First-principles data

When ZrTi2N (space group C2/m) is calculated with r2SCAN meta-GGA, the mean atomic volume is 15 Å³/atom.
When ω-Zr is calculated with r2SCAN meta-GGA, the mean atomic volume is 23 Å³/atom. As measured, Zr (Im-3m) has a volume of 23.72 Å³/atom (diffraction).
When Zr4Cr4Si7 (space group #139) is calculated with r2SCAN meta-GGA, the mean atomic volume is 15 Å³/atom.
When RhPt3 (space group #139) is calculated with r2SCAN meta-GGA, the mean atomic volume is 15 Å³/atom.